r²SCAN gives the neutral Si vacancy in zirconium ruthenium silicide ZrRu2Si2 (I4/mmm) (simulation box of 25 atoms) an average outward relaxation of the first-neighbor shell around the defect of -0.468 Å and a greatest distance moved by any host atom of 1.134 Å. r²SCAN predicts that CaAg2GeF8 (Cmmm) (remark: doubtful) has a hole effective mass (harmonic mean over directions) of 6.009 mₑ. LDA gives a (10-10)-oriented surface of yttrium platinum zinc silicide Y3PtZn3Si2 (P-62m) (film thickness 5.9 Å) an electron work function of 3.37 eV. TM gives Mn substituting for Rh in MoIr2Rh (Cmcm) (1 in 8) an electronic density of states near the Fermi level (within about 0.4 eV) of 0.654 states/eV per atom. HSE predicts that the neutral Cd vacancy (next to 4 S) in Cd6S5Se (C222) (simulation box of 24 atoms) (remark: doubtful: the moment doesn't fit the electron count, so bands are partly filled on this k-mesh) has a calculated widest band gap in the vicinity of the Fermi level of 1.567 eV, a calculated gap between the highest occupied and lowest unoccupied levels of 0.000 eV, a net spin magnetic moment per cell of 1.751 Bohr magnetons and a max. atomic spin moment m_s of 0.261 Bohr magnetons. GGA-PBEsol gives a (001) film of intermetallic HfZr2Rh3 (thickness t ≈ 15 Å (ordered-cell indices), Co substitution at the outermost Rh sites) an average nearest-neighbor distance of 2.651 Å, a geometric thickness (center to center of the outermost atoms) of 12.18 Å and a nearest-neighbor distance between a substituted site and the rest of the film of 2.544 Å. HSE12s gives the neutral N vacancy in scandium zirconium nitride ScZr4N (P-1) (simulation box of 36 atoms) an electronic density of states near the Fermi level (within about 0.4 eV) of 0.713 states/eV per atom. HSE predicts that a (100)-oriented surface of lanthanum copper oxide LaCuO3 (Pbcm) (film thickness 8.0 Å) has an electron affinity χ of 3.69 eV. HSE gives Au incorporated on the Ru sublattice (next to 6 Ru and 8 Zr) in intermetallic Zr2Ru3In (P4/mmm) (on 1 of 12 sublattice sites) an electronic density of states near the Fermi level (within about 0.4 eV) of 0.236 states/eV per atom. SevenNet-0+D3(BJ) (machine-learned potential) gives Y2Se3 (yttrium(III) selenide) (C2/c) an incompressibility of 45 GPa. r²SCAN gives a (100) film of YCo2BGe (thickness t ≈ 7 Å (ordered-cell indices), Cu substitution at the outermost Co sites) an electron work function of 3.50 eV. HSE predicts that Na2Nb2Se3S (P3m1) has a calculated electronic band gap of 0.98 eV. In experiments on SrNiF6 (R-3m), the volume is 12.02 Å³/atom (diffraction). r²SCAN predicts that the strontium nickel fluoride SrNiF6 (R-3m) has a volume of 12.1 Å³ per atom. HSE gives the (11-20) surface of Ba2SrZn2Ga2 (R-3m) (4.5 Å film) (remark: doubtful: it includes the strain energy of another functional's geometry) an E_surf of 0.53 J/m². HSE predicts that the (001) surface of Ba2IrO3 (Immm) (13.3 Å film) has an electron work function of 1.74 eV. r²SCAN gives Cu substituting for Ru (next to 1 Hf and 7 Sc) in Sc2HfRu3 (P-3m1) (1 in 18) an electronic density of states near the Fermi level (within about 0.4 eV) of 0.515 states/eV per atom.